formula & symmetry & functional & atomic volume [Å³/atom] & measured \\
\hline
CaCo2Si2 & No. 129 & DFT-r2SCAN & 14.6 & - \\
Ge5SeS4 & C2/m & HSEsol & 19.5 & - \\
NiGe & Cmcm & DFT-r2SCAN & 13.0 & NiGe (Pnma): volume = 13.40 Å³/atom (diffraction) \\
Mg22O27Ti6 & No. 65 & DFT-r2SCAN & 9.5 & - \\
Zr2TiN4 & Fd-3m & DFT-r2SCAN & 12.8 & - \\
Cu4KSe3 & No. 123 & DFT-r2SCAN & 19.4 & - \\
Ni12Zn9Sn2Ge & Pmmm & DFT-r2SCAN & 12.2 & - \\
Zr2SnN4 & Fd-3m & r2SCAN+rVV10 & 13.5 & - \\
As4S4Sc7Sr & No. 166 & DFT-r2SCAN & 20.2 & - \\
BiGeTe3 & No. 148 & r2SCAN+rVV10 & 33.9 & - \\
CeN2 & No. 15 & DFT-r2SCAN & 13.4 & - \\
Al20Li2Mg & No. 65 & DFT-r2SCAN & 16.2 & - \\